PET-OMAD-S (machine-learned potential) gives ordered SnSe0.2Te0.8 [#139] a formation energy from the elements of -0.31 eV atom⁻¹.
r²SCAN+D3(BJ) gives Au5HCl4 [#139] (at 1.5 GPa) a lattice parameter a of 10.45 Å, a length of lattice vector c of 4.047 Å, a theoretical density of 8.483 g/cm^3, a mean nearest-neighbour distance of 2.181 Å, a shortest Cl–neighbor distance in the first coordination shell of 2.425 Å and a first-shell Cl bond distance (max.) of 2.425 Å.
PBE gives ordered In0.625Ga0.375N [#81] (-0.5% biaxial strain in the (001) plane) a strain-induced change in total energy of 0.404 meV per atom and a direction-averaged in-plane stress σip (positive for tension) of -0.832 GPa.
PBEsol predicts that CaTiGa4 [#191] has a theoretical density of 5.613 g/cm^3, a mean nearest-neighbour distance of 2.654 Å, a lattice parameter a of 4.289 Å, a length of lattice vector c of 6.811 Å and an average Ca-site bond length (12 nearest neighbors) of 3.114 Å.
PBEsol predicts that InBNAs [#156] (at 0.5 GPa) has a DOS near EF (about ±0.2 eV) of 0.380 states/eV per atom.
PBEsol predicts that YIn4N5 [C2/m] has a conduction-band effective mass of 0.09 mₑ.
r2SCAN gives SnSi5 [#156] (on the lattice of GeSi5) a bulk modulus of 116 GPa.
In the lab, unstrained Nb5N6 (P63/mcm) shows a volume of 11.02 Å³/atom (diffraction). PBEsol gives Nb5N6 [#193] (+2.4% uniaxial strain along [11-20]) an atomic volume of 11.0 Å^3/atom.
PBEsol predicts that Ag5Bi3Sb4 [#25] has a DOS near EF (about ±0.4 eV) of 0.404 states/eV per atom.
MACE-MPA-0 (machine-learned potential) predicts that TaNb3C2N2 [#6] has an atomic volume of 11.3 Å^3/atom.
HSE06@PBE predicts that InGa2Al3P6 [#6] has a calculated Eg (direct) of 2.240 eV.
LAK predicts that ScCu2InO4 [P-3m1] has a calculated VBM–CBM gap of 1.07 eV.